First-principles data

Within PET-OMAD-S (machine-learned potential), triclinic AsSc4Se3Te (P-1) (P-1-type order, 44% pairs of dissimilar atoms) is found to have a K_0 of 60 GPa. Within PET-OMat-S (machine-learned potential), orthorhombic Al6ScY2Zn6 (Fmmm) (under uniaxial strain of +2.4% in the [001] direction) is found to have a volume per atom of 18.4 Å^3/atom. Y6Co4AgAu (I4/mmm) was studied in DFT (r2SCAN) (remark: doubtful), where its volume per atom equals 20.9 Å^3/atom. When CdTiO3 (Pnma) is measured, the band gap is 2.8 eV (powder, diffuse reflectance). Within hybrid DFT (HSE06), CdTiO3 (I4/mcm) is found to have a calculated minimum direct band gap of 3.296 eV. Within PET-OMat-S (machine-learned potential), tetragonal CdPb3Se4 (P4/mmm) (P4/mmm-type ordering) is found to have a volume per atom of 28.6 Å^3/atom. tetragonal CaCu2GeS4 (I-42m) was studied in DFT (r2SCAN), where its E_f equals -0.88 eV per atom. Within LDA (VWN), V3Ni (Pm-3n) (on the lattice of V3Ir) is found to have a density of states within about 0.2 eV of the Fermi energy of 1.586 states/eV per atom. Within hybrid DFT (HSE06), monoclinic InLa2O6Sc (P21/c) (under an applied pressure of 6 GPa) is found to have a m_e* of 0.57 m_e. orthorhombic LuOPV (Pmma) (-1% equibiaxial strain in (100)) was studied in hybrid DFT (HSE06), where its calculated E_gap equals 1.21 eV. Within PET-OMat-S (machine-learned potential), tetragonal FNbO3Tl2 (I4mm) (under uniaxial strain of -1% in the [100] direction) is found to have a volume per atom of 17.8 Å^3/atom. Within DFT (r2SCAN), GaAlN2 (Cm) (+0.75% biaxial strain in the (100) plane) is found to have a longest Al bond length in the first coordination shell of 1.910 Å and an out-of-plane strain normal to (100) of -0.376 %. orthorhombic AuLa2Ni2 (Cmmm) (-2.4% equibiaxial strain in (001)) was studied in hybrid DFT (HSE06), where its density of states within about 0.2 eV of the Fermi energy equals 0.563 states/eV per atom. Within hybrid DFT (HSE06), monoclinic BrI2Na3 (Cm) (P1-type ordering) (remark: doubtful: it includes the strain energy of another functional's geometry) is found to have a relative energy E_rel (reference: Imm2 ordering) of 1.951 meV per atom. Within DFT (LDA), hexagonal BaInZn (P-6m2) is found to have a calculated E_gap of 0.00 eV. Within hybrid DFT (HSE06), orthorhombic As3Mg2Sb (Cmc21) is found to have a volume per atom of 27.5 Å^3/atom. Within hybrid DFT (HSE06), zinc-blende ZnTe (+3.6% shear, axes [110] and [001]) is found to have a mean nearest-neighbour (NN) spacing of 2.645 Å, a d_min(Te–first shell) of 2.645 Å and a longest Te bond length in the first coordination shell of 2.678 Å. C12H9NOS2 (P21/c) (at 1 GPa) was studied in HISS, where its m_e* equals 3.22 m_e. Within DFT (r2SCAN), orthorhombic Co2Ga5Sr (Immm) is found to have an E_f of -0.30 eV per atom. rhombohedral Cu5Ir (R32) (-0.75% equibiaxial strain in (10-10)) was studied in hybrid DFT (HSE06), where its volume per atom equals 12.3 Å^3/atom. tetragonal BRu6ScTi (P4/nmm) was studied in TM (remark: doubtful: it includes the strain energy of another functional's geometry), where its E_f equals -0.26 eV per atom. Within DFT-PBEsol, orthorhombic FeMn (Cmmm) (+1.2% equibiaxial strain in (010)) (remark: doubtful) is found to have a density of states within about 0.2 eV of the Fermi energy of 0.963 states/eV per atom, a highest spin moment of any atom of 1.468 μB, an E_strain of 2.613 meV per atom, a mean biaxial stress (tension positive) of 3.348 GPa and a spin polarization near the Fermi level of -8.11 %. trigonal lithium hexafluorostannate (Li2SnF6) (P321) (-1% equibiaxial strain in (10-10)) was studied in evGW0@r²SCAN (remark: doubtful: the cell may not be fully relaxed), where its calculated minimum direct band gap equals 10.74 eV. trigonal OSeTi (P31) (in the GeSeO lattice) was studied in DFT (r2SCAN), where its m_e* equals 3.17 m_e. Within HISS+SOC, orthorhombic CuIrLa (Imma) is found to have a volume per atom of 18.4 Å^3/atom.